{"compound": "TiZr₂C₃", "space_group": "No. 164", "method": "r²SCAN", "formation enthalpy [eV/atom]": -0.94}
{"compound": "SnGa₂Fe", "space_group": "No. 2", "method": "r²SCAN", "formation enthalpy [eV/atom]": 0.03}
{"compound": "Fe₂Zn₃Ba₄Si₃O₁₆", "space_group": "No. 4", "method": "r²SCAN", "formation enthalpy [eV/atom]": -2.59}
{"compound": "InCo₃", "space_group": "No. 129", "method": "r²SCAN", "formation enthalpy [eV/atom]": 0.03}
{"compound": "Ti₂AlAgO₆", "space_group": "No. 12", "method": "r²SCAN", "formation enthalpy [eV/atom]": -2.84}
{"compound": "NiMoO3", "space_group": "Cmcm", "method": "r2SCAN+U", "formation enthalpy [eV/atom]": -1.71}
{"compound": "In₃Co₃P₄", "space_group": "No. 225", "method": "r2SCAN+rVV10", "formation enthalpy [eV/atom]": -0.12}
{"compound": "gamma-PbCsI₃", "space_group": "No. 62", "method": "r2SCAN+rVV10", "formation enthalpy [eV/atom]": -1.17, "experiment": "formation enthalpy -538.9 kJ/mol (solution calorimetry in DMSO)"}
{"compound": "FeBiO₃", "space_group": "No. 198", "method": "r2SCAN+U", "formation enthalpy [eV/atom]": -1.41}
{"compound": "BaCuO2", "space_group": "P42/mmc", "method": "r2SCAN+U", "formation enthalpy [eV/atom]": -1.88}
{"compound": "Mn2NF", "space_group": "Pna21", "method": "r²SCAN", "formation enthalpy [eV/atom]": -1.23}
{"compound": "Sr₂Ta₂O₁₃S₂", "space_group": "No. 64", "method": "r²SCAN", "formation enthalpy [eV/atom]": -2.62}
{"compound": "Ni₂Co₃Fe₅", "space_group": "No. 10", "method": "r²SCAN", "formation enthalpy [eV/atom]": -0.14}
{"compound": "CoVB₄", "space_group": "No. 10", "method": "r²SCAN", "formation enthalpy [eV/atom]": -0.41}
{"compound": "MnInO₅As", "space_group": "No. 14", "method": "r2SCAN+U+rVV10", "formation enthalpy [eV/atom]": -1.80}
{"compound": "Cr₂O₇P", "space_group": "No. 1", "method": "r2SCAN+U", "formation enthalpy [eV/atom]": -2.08}